First-principles data

Sr2TiLaO6 (Fm-3m, cubic) / r2SCAN meta-GGA / near-Fermi-level density of states (DOS, window half-width ≈ 0.2 eV) 0.762 states/eV per atom
Sn2GeSi3N8 (Pm, monoclinic), +1% biaxial strain in the (001) plane / PET-OMAD-S (machine-learned potential) / cell volume per atom 13 Å³ per atom
Cu (Fm-3m), +2.4% uniaxial strain along [111] / DFT (PBE) / near-Fermi-level density of states (DOS, window half-width ≈ 0.2 eV) 0.292 states/eV per atom / mean magnitude of the group velocity on the Fermi surface 10.99 10⁵ m/s / strain energy 4.062 meV per atom / uniaxial stress (+ tensile, − compressive) 4.225 GPa
KMnP (P4/nmm), +3% biaxial strain in the (001) plane / DFT (PBE) (remark: not the ground state) / cell volume per atom 27 Å³ per atom; vs experiment: unstrained KMnP (P4/nmm): volume 23.36 Å³/atom (diffraction)
iron telluride (Cmme, orthorhombic) / rev-vdW-DF2 / maximum first-shell bond length around tellurium 2.532 Å
EuYbMg4Bi4 (C2/m, monoclinic) / DFT (PBEsol) (remark: 4f moments left out) / net magnetic moment μ 0.7 μB/atom
LaYAl2O6 (P4/mmm, tetragonal), -0.8% uniaxial strain along [001] / PBE0@PBE / calculated direct gap E_g,dir 5.791 eV
MoVP2I2 (P-6m2, hexagonal), at 1 GPa / DFT-LDA (remark: doubtful) / net magnetic moment μ 0.3 μB/atom
iron (I4/mmm, tetragonal), +6.75% shear strain between [100] and [001] / DFT (PBE) / net magnetic moment μ 0.0 μB/atom; vs experiment: Fe (bct, I4/mmm): saturation moment per atom 2.2 μB (40 K, 0.8 nm film on MgO(001), Au capped, polarised neutron reflection)
Fe2Co3Ni3 (Pmmm), +4.5% biaxial strain in the (001) plane / DFT (PBEsol) / near-Fermi-level density of states (DOS, window half-width ≈ 0.2 eV) 0.856 states/eV per atom / spin polarisation near the Fermi level -57.28 % / maximum local spin moment 2.656 μB / average in-plane stress (tensile positive) 7.274 GPa
TiGeSi2O8 (P3m1, trigonal), at 10 GPa / DFT-LDA / calculated band gap E_g 4.7 eV
TaMoSe4, sheet / DFT (PBEsol) / WF 5.5 eV
AuCuIn8 (C222) / DFT (PBE) / a 6.463 Å / cell parameter along the b axis 11.92 Å / c-axis length 6.471 Å / theoretical density 7.856 g/cm3 / average nearest-neighbour interatomic distance 2.795 Å
cubic boron phosphide, +3% uniaxial strain along [111], other dimensions held / r2SCAN meta-GGA (remark: without LO-TO splitting) / top zone-centre optical mode 807 cm-1; vs experiment: unstrained BP (zinc blende, F-43m): highest zone-centre phonon 794 cm⁻¹ (300 K, Raman scattering)
PtCu2 (P-3m1, trigonal), +1% biaxial strain in the (0001) plane / EAM (force field) (remark: without LO-TO splitting) / top zone-centre optical mode 245 cm-1
Li2InSi (P63/mmc, hexagonal), at 2 GPa / DFT (PBEsol) / near-Fermi-level density of states (DOS, window half-width ≈ 0.2 eV) 0.475 states/eV per atom
InGa2BN4 (P3m1, trigonal), at 4 GPa / GFN1-xTB (tight binding) / cell volume per atom 12 Å³ per atom
Zn2CdPb (F-43m, cubic) / LAK / mean magnitude of the group velocity on the Fermi surface 9.472 10⁵ m/s
Hf3NbO8 (Pmm2, orthorhombic), -1.5% uniaxial strain along [001] / DFT (PBE) / cell volume per atom 11 Å³ per atom
NaBaBi (P-62m, hexagonal), +1.5% biaxial strain in the (0001) plane / DFT (PBEsol) / a 8.688 Å / c-axis length 5.054 Å / theoretical density 5.568 g/cm3 / average nearest-neighbour interatomic distance 3.412 Å / smallest first-neighbour distance of bismuth 3.285 Å / maximum first-shell bond length around bismuth 3.635 Å; vs experiment: unstrained NaBaBi (P-62m): a = 8.591, c = 5.091 Å (diffraction)
MgMnO2 (P3m1, trigonal) / r2SCAN meta-GGA (remark: not the ground state) / cell volume per atom 13 Å³ per atom
SnGeSi8 (R3m) / GFN1-xTB (tight binding) / frequency of the lowest Γ-point optical mode (negative values denote imaginary frequencies) 38.94 cm-1
cesium oxide (R-3m, rhombohedral), -3% biaxial strain in the (0001) plane, other dimensions held / DFT (PBE) (remark: doubtful) / ε(0) 12
ordered MgI1.25Br0.75, sheet / HSE06@PBE / VBM depth below vacuum 7.1 eV